Crystal  Symmetry  System  Functional  Remark  Result  experimental value
BaHgSe2  Pmc2_1, no. 26  -  revTPSS  -  formation energy per atom -1.2 eV atom⁻¹  -
tetragonal cesium superoxide  -  -  MS2  -  magnetic moment per atom 0.3 μB per atom  -
thenardite-type cadmium orthosilicate  -  -  HSEsol  -  stiffness matrix element C33 307 GPa; stiffness matrix element C44 25.3 GPa; stiffness matrix element C66 43.9 GPa  -
OsSb2 (osmium diantimonide)  Pnnm, no. 58  -  vdW-DF-cx  -  calculated VBM–CBM gap 0.3 eV  band gap 0.2 eV
rutile titanium dioxide  P4_2/mnm, no. 136  -  vdW-DF-cx  -  K0 225 GPa  bulk modulus 203 GPa (rutile, isothermal, pressure derivative assumed 4, static compression)
EuCdGeS4  Ama2, no. 40  -  PBE0  -  volume 25 Å^3/atom  -
delafossite LaCuO2  -  -  r2SCAN+rVV10  -  a-axis length 3.839 Å; c-axis lattice parameter 16.845 Å  a = 3.833, c = 17.092 Å (delafossite)
BaV6O11  P6_3/mmc, no. 194  -  LAK  -  μ_spin(V) 1.44 μB  -
rock-salt AgBr  Fm-3m  -  LDA  -  volume 22 Å^3/atom  volume 24.07 Å³/atom (diffraction)
ThOS (thorium oxysulfide)  P4/nmm, no. 129  with r2SCAN cell and atomic positions  r2SCAN with independent particles and HSE06's gap, where absorption reaches 1 per μm  -  calculated Eg^opt 3.39 eV  optical gap 2.22 eV (at an unstated temperature, by optical absorption, on a single crystal)
Cu2ZnSnS4  I-4  -  SCAN  -  formation energy per atom -0.5 eV atom⁻¹  formation enthalpy -468 kJ/mol (at 298 K, by reaction calorimetry from simple sulphides)
Ta2NiS5  Cmcm  -  RPBE  it relaxed far from the starting structure  formation energy per atom -0.9 eV atom⁻¹  -